First-principles data

InLaSe2 (R3m) | DFT-PBEsol | computed band-gap energy: 1.0 eV
ordered ZnSe0.6S0.2Te0.2 (Cm) | DFT-PBEsol | computed band-gap energy: 0.9 eV
MgCa2Te3 (Immm) | DFT-HSE06 | computed band-gap energy: 2.5 eV
Mn3Ga2Al (Cmmm) | DFT (LDA) | computed band-gap energy: 0.0 eV
double perovskite ReBa2LiO6 | DFT-HSE06 | computed band-gap energy: 3.1 eV
ZrSi5N8 (R-3m) | DD-RSH-CAM | computed band-gap energy: 3.5 eV
MgZn2SSe2 (Cm), on the lattice of CdZn2SSe2 | r2SCAN+D3(BJ)-ATM | computed band-gap energy: 2.3 eV
PH4Br (P4/nmm), shear strain of +4.5% between the [100] and [001] directions | rVV10 | computed band-gap energy: 3.9 eV
ordered Rb0.5Na0.5ZnSb (P-3m1) | GW (G0W0@HSE06) | computed band-gap energy: 1.5 eV
4H-GaSe, +1% [1-100] uniaxial strain | HSE06+D3(BJ) | computed band-gap energy: 1.8 eV; vs observed: GaSe (P63mc): band gap = 3.5 eV (film, 1 layer, 77 K, scanning tunnelling spectroscopy)
B-type Sc2O3 (C2/m), +1.5% uniaxial strain along [001] | DFT (LDA) | computed band-gap energy: 3.4 eV; vs observed: unstrained Sc2O3 (Ia-3): band gap = 6.0 eV (approximate)
Ga2NiRh3 (Cmmm) | DFT-HSE06 | computed band-gap energy: 0.0 eV
ordered In0.5Al0.5S0.5Te0.25Se0.25 (Pm) | TASK | computed band-gap energy: 2.0 eV
wurtzite BP, -0.8% [0001] uniaxial strain | DFT-r2SCAN | computed band-gap energy: 1.2 eV; vs observed: unstrained BP (adamantine, F-43m): band gap = 2.0 eV (300 K)
Cu6AgGe (P-6m2) | DFT-HSE06 | computed band-gap energy: 0.0 eV
In2GaAl2As5 (I-4m2), on the lattice of In2GaAl2P5 | DFT-HSE06 | computed band-gap energy: 1.8 eV